Computed values

Ti2N2O in Cmc21 (-1% uniaxial strain along [100]) was studied in PET-OMat-S (machine-learned potential), where its atomic volume equals 17 Å³ per atom.
Al3PAs2 in No. 44 (-1% uniaxial strain along [100]) was studied in revPBE, where its atomic volume equals 23 Å³ per atom.
chalcopyrite copper indium diselenide (-1% biaxial strain in the (001) plane) was studied in GGA-PBEsol, where its atomic volume equals 24 Å³ per atom. In experiments on unstrained CuInSe2 (I-42d), the volume is 24.30 Å³/atom (293 K, diffraction).
Within PET-MAD-S 1.6+D3(BJ) (machine-learned potential), Mg3SSeTe in P3m1 is found to have an atomic volume of 27 Å³ per atom.
NiPtFe2 in No. 47 (-1.2% uniaxial strain along [010]) was studied in SevenNet-0 (machine-learned potential), where its atomic volume equals 12 Å³ per atom.
TiZrTe4 in No. 164 was studied in PBE+D3(BJ), where its atomic volume equals 27 Å³ per atom.
Within r2SCAN+rVV10, Mo2SSeTe2 in No. 156 (-2% biaxial strain in the (0001) plane) is found to have an atomic volume of 22 Å³ per atom.
PtCoRuSi6 in No. 44 (+1.5% biaxial strain in the (100) plane) was studied in PET-MAD-S 1.6 (machine-learned potential) (remark: doubtful: it relaxed to a cell whose proportions differ from the given one's by over 8%), where its atomic volume equals 15 Å³ per atom.
zinc-blende ZnO was studied in GGA-PBE, where its atomic volume equals 12 Å³ per atom. As measured, ZnO (P63mc) has a volume of 11.90 Å³/atom (293 K, diffraction).
Within rev-vdW-DF2, AuAgB2C2 in No. 164 is found to have an atomic volume of 11 Å³ per atom.
Within PBE+U, VErBaO4 in No. 19 is found to have an atomic volume of 17 Å³ per atom.
Within GGA-PBEsol, CrMoB8 in C2/m (+2% biaxial strain in the (010) plane) is found to have an atomic volume of 8 Å³ per atom.
Within GGA-PBEsol, Zr3Hf2N5 in No. 166 (-1.2% uniaxial strain along [1-100]) is found to have an atomic volume of 12 Å³ per atom.
Within PET-MAD-S 1.6 (machine-learned potential), Hg2PH in R3m is found to have an atomic volume of 21 Å³ per atom.
CuAgIrPt in No. 156 was studied in GGA-PBE, where its atomic volume equals 15 Å³ per atom.
SmBCO (samarium barium copper oxide) (+2.4% biaxial strain in the (001) plane) was studied in GGA-PBEsol, where its atomic volume equals 13 Å³ per atom. In the lab, unstrained Ba2SmCu3O7 (Pmmm) shows a volume of 13.57 Å³/atom (diffraction).